crystal; space group; system; method; average volume per atom [Å³ per atom]; experiment
hexagonal diamond elemental silicon; P63/mmc, hexagonal; -3% (10-10) biaxial strain; PBEsol; 19; unstrained Si (Fd-3m): volume = 20.02 Å³/atom (298 K, diffraction)
half-Heusler ScNiSb; -; -; PBEsol; 18; -
Ti2CuAl; I4/mmm, tetragonal; -; PBEsol; 15; -
zincblende cadmium(II) selenide; -; external pressure of 3 GPa; r²SCAN; 27; CdSe (P63mc) at ambient pressure: volume = 28.05 Å³/atom (diffraction)
TiGe; P63/mmc; -; PBEsol; 21; -
Al2BP3; I-4m2, tetragonal; -; PET-OMat-S (machine-learned potential); 18; -
anatase (titanium(IV) oxide); -; +3% (110) biaxial strain; PBEsol; 12; unstrained TiO2 (I41/amd): volume = 11.37 Å³/atom (298 K, diffraction)
TaRu2Al; P4/mmm, tetragonal; -; LDA; 14; -
Zn2SeO; P-4m2; -; PET-OMAD-S (machine-learned potential); 16; -
dibarium nitride (Ba2N); R-3m, rhombohedral; +3% (0001) biaxial strain; optB88-vdW; 35; unstrained Ba2N (R-3m): volume = 35.03 Å³/atom (293 K, diffraction)
ordered SnSb0.75As0.25; Pm-3m, cubic; -; PBE; 28; -
NiAs-type nickel monotelluride; -; -; vdW-DF-cx; 18; volume = 18.15 Å³/atom (diffraction)
hcp elemental cadmium; -; -; WC; 21; volume = 21.59 Å³/atom (diffraction)
SrIr2; Fd-3m; -1.5% biaxial strain in the (001) plane; PET-MAD-S 1.6 (machine-learned potential); 19; -
InAl2PAs2; I-4m2, tetragonal; +0.75% (001) biaxial strain; LDA; 23; -
Rb; Im-3m; -; rSCAN; 95; volume = 88.70 Å³/atom (90 K, diffraction)